Computed values

At the optB88-vdW+SOC level, Ru1 Ta1 W6 (P4/mmm, #123) shows a density of states within about 0.2 eV of the Fermi energy of 0.729 states/eV per atom.

At the AM05 level, Br2 I2 Rb2 Sn1 (I4/mmm, #139) shows a m_h* (harmonic average over directions) of 0.151 mₑ.

According to r²SCAN, CsCrTe2 (R3m) (-1% biaxial strain in the (0001) plane) has a net magnetization of 0.75 μB per atom.

According to r²SCAN, ordered Sn₀.₅Ge₀.₅ (F4̄3m, #216) has a ρ_calc of 5.525 g cm⁻³, a ⟨d_NN⟩ of 2.653 Å, a lattice parameter a of 6.127 Å and a shortest interatomic distance involving Sn of 2.653 Å.

At the HSE level, Cu1 P2 U1 (I4/mmm, #139) (biaxially strained by +4.5% in the (001) plane, cell otherwise fixed) shows a density of states within about 0.2 eV of the Fermi energy of 0.235 states/eV per atom, a spin polarization ratio near the Fermi energy of 28.27 %, a largest local spin magnetic moment μ_spin of 1.955 μB, a total energy per atom referenced to zero strain of 50.24 meV atom⁻¹ and a mean in-plane stress σ_∥ (positive = tensile) of 9.738 GPa.

At the GGA-PBEsol level, CuGa2AsS2 (I-4m2) (remark: doubtful: the gap is so narrow that the bands may be crossed or inverted) shows a calculated VBM–CBM gap of 0.05 eV.

At the r²SCAN level, eta-AuSn₄ (Ccce, #68) (+1% biaxial strain parallel to (001)) shows a density of states within about 0.2 eV of the Fermi energy of 0.421 states/eV per atom, a total energy per atom referenced to zero strain of 1.718 meV atom⁻¹ and a mean in-plane stress σ_∥ (positive = tensile) of 0.901 GPa.

According to HSE, As1 P1 Sn1 Zn1 (I2₁2₁2₁, #24) (under uniaxial strain of +3.6% in the [100] direction, other dimensions fixed) has a calculated VBM–CBM gap of 0.92 eV.

At the evGW0@PBEsol level, Ba2 Hf2 O8 Zr1 (C2/m, #12) shows a calculated minimum direct energy gap of 6.108 eV.

According to AM05, Ag1 La1 Pb1 (P6₃mc, #186) has a density of states within about 0.2 eV of the Fermi energy of 0.186 states/eV per atom.

At the MACE-MPA-0 (machine-learned potential) level, Ni1 Ru2 Si2 (I4mm, #107) shows a bulk elastic modulus of 251 GPa.

Experiment gives CaGe2O5 (P1) at ambient pressure a volume of 11.28 Å³/atom (diffraction). According to MACE-MPA-0 (machine-learned potential), titanite-type CaGe₂O₅ (C2/c, #15) (under an applied pressure of 16 GPa) has a volume of 10.7 Å³/atom.